DFT results

formula, space group, case, theory, remark, result, expt.
O₉Pb₃SnTi₂, Pmm2, +3.6% (010) biaxial strain, r2SCAN0, -, computed bandgap 4.1 eV, -
Al₃AsP₂, P3m1, uniaxially strained by +1.5% along [0001], PBEsol, -, V/N 21 Å³/atom, -
ordered InP₀.₇₅Sb₀.₂₅, Amm2, uniaxially strained by +2.4% along [010], GFN1-xTB (tight binding), -, strain energy per atom 2.733 meV/atom; axial stress under uniaxial loading (tensile positive) 1.305 GPa, -
Lu2O3, R3m, -, r2SCAN, without LO-TO splitting, ω_max(Γ) 605 cm^-1, Lu2O3 (Ia-3): highest zone-centre phonon 612 cm⁻¹ (Raman)
MnI₂ (manganous iodide), -, "atomically thin sheet, uniaxial strain of +2% parallel to the shortest primitive vector", HSE06, -, maximum site-projected spin moment 4.515 μ_B, -
RuVO4, P21/c, -, PBE, -, DOS near E_F (about ±0.4 eV) 0.806 states/eV per atom, -
Li₂Rh₄ScTi, R-3m, -, PBEsol, -, DOS near E_F (about ±0.2 eV) 0.463 states/eV per atom, -
PtSSe, P-3m1, P-3m1 order with 12% unlike pairs, PBE+D3(BJ), -, DOS near E_F (about ±0.4 eV) 0.205 states/eV per atom; energy measured from that of the P-3m1 ordering with an unlike-pair fraction of 25% -5.496 meV/atom, -
BaO₆PbTi₂, Pmm2, -, PBE, -, mass density 6.353 g/cm³; average nearest-neighbor distance 2.025 Å; a 3.908 Å; length of lattice vector b 7.802 Å; c lattice constant 4.597 Å; mean Pb-site bond distance (CN = 12) 2.921 Å, -
GeO₆SiTi, P2, -, r2SCAN, -, shortest Si nearest-neighbour distance 1.614 Å; largest Si–ligand distance in the first coordination shell 1.620 Å, -
half-Heusler MgPtSb, F-43m, -, LDA, -, enthalpy of formation -0.6 eV atom⁻¹, -
Na3Cl2Br, P-6m2, +1.5% biaxial strain in the (0001) plane, HSE06+D3(BJ), -, computed bandgap 5.2 eV, -
CdGe₂N₄Sn, Cm, at the lattice parameters of SnZnGe₂N₄, PBEsol, -, computed bandgap 0.2 eV, -
Al₂AsN, Cm, -, PBEsol, -, enthalpy of formation -0.8 eV atom⁻¹, -
Ba₂O₆SnTa, P4/mmm, -, r2SCAN, doubtful, DOS near E_F (about ±0.2 eV) 0.065 states/eV per atom, -
GaAlB2N4, Amm2, -1% uniaxial strain along [100], vdW-DF-cx, -, V/N 8 Å³/atom, -
ordered MnSe₀.₂₅Te₀.₇₅, P4mm, -, MS2, -, computed E_g (direct) 1.012 eV, -
γ-Si3N4, Fd-3m, -1.6% biaxial strain in the (110) plane, HSE06@PBE, -, computed bandgap 4.6 eV, "unstrained Si3N4 (c (cubic), Fd-3m): band gap 4.8 eV"
CN₄V₅, R-3m, -2% (11-20) biaxial strain, PET-OMAD-S (machine-learned potential), -, V/N 8 Å³/atom, -
cubic double perovskite Ba₂BiO₆Ta, -, +0.5% (110) biaxial strain, PBEsol, -, strain energy per atom 0.448 meV/atom; avg. in-plane stress (+ = tension) 1.060 GPa, -
Mo6AlGa, Pm-3, -, PBE, -, mass density 9.128 g/cm³; average nearest-neighbor distance 2.553 Å; a 4.964 Å; mean Ga-site bond distance (CN = 12) 2.776 Å, -
rock-salt indium monoarsenide, Fm-3m, -, optB88-vdW, -, DOS near E_F (about ±0.2 eV) 0.623 states/eV per atom; average electron speed at the Fermi level 7.913 10⁵ m/s; total energy per atom referenced to the wurtzite (B4) structure 149.2 meV/atom, -
NbReS₃Se, P3m1, -, PBE+D3(BJ), -, mass density 6.834 g/cm³; average nearest-neighbor distance 2.445 Å; a 3.287 Å; c lattice constant 11.79 Å; mean Nb-site bond distance (CN = 6) 2.512 Å, -
ordered Hg₀.₅Zn₀.₅Te, R3m, +2% (0001) biaxial strain, PET-OMAD-S (machine-learned potential), -, lowest zone-centre optic mode frequency (negative when imaginary) 26.15 cm^-1, -